Calculated properties

[GW (G₀W₀@PBEsol)] zinc-blende AlAs (F-43m): calculated band gap = 1.9 eV; vs lab value: band gap = 2.23 eV (zincblende, 0 K)
[PBEsol] Ti2CN (10-10) (R-3m), 4.4 Å film: calculated band gap = 0.0 eV
[HSEsol] CrOCl (Pmmn): calculated band gap = 3.2 eV; vs lab value: band gap = 2.8 eV
[PBEsol] Pb4CdSTe4 (R3m): calculated band gap = 0.4 eV
[HSE06] Zn2PBr (R3m): calculated band gap = 0.8 eV
[HSE06] GaInSc3N5 (Cm): calculated band gap = 2.6 eV
[HSE06@PBE] GaInPAs, (11-20) slab, about 8 Å thick (on the ordered crystal's own axes), with N for the outermost As: calculated band gap = 1.7 eV
[r2SCAN] Y2LaH6F3 (R-3m): calculated band gap = 2.3 eV
[HSE03] gamma-TeO2 (P212121), (010) surface, 10.2 Å film: calculated band gap = 3.8 eV; vs lab value: bulk TeO2 (P41212): band gap = 3.58 eV (powder, 295 K, diffuse reflectance)
[HSE06@PBE] HfBa2O4 (0 0 1) (I4/mmm), 20.4 Å film: calculated band gap = 4.1 eV
[PBEsol] CoRh (0 1 0) (Amm2), 3.7 Å film: calculated band gap = 0.0 eV
[r2SCAN] AgZr2 (0 0 1) (I4/mmm), 17.9 Å film: calculated band gap = 0.0 eV
[PBEsol+U] TiWO4 (0 0 1) (P21/c), 9.9 Å film: calculated band gap = 0.3 eV
[HSE06@PBE] Al2PSb (P3m1): calculated band gap = 0.9 eV
[LDA] VNbO5 (0 1 0) (Cm), 5.6 Å film: calculated band gap = 1.7 eV
[PBE0] ZnSnP2 (Fdd2): calculated band gap = 2.4 eV; vs lab value: ZnSnP2 (I-42d): band gap = 1.66 eV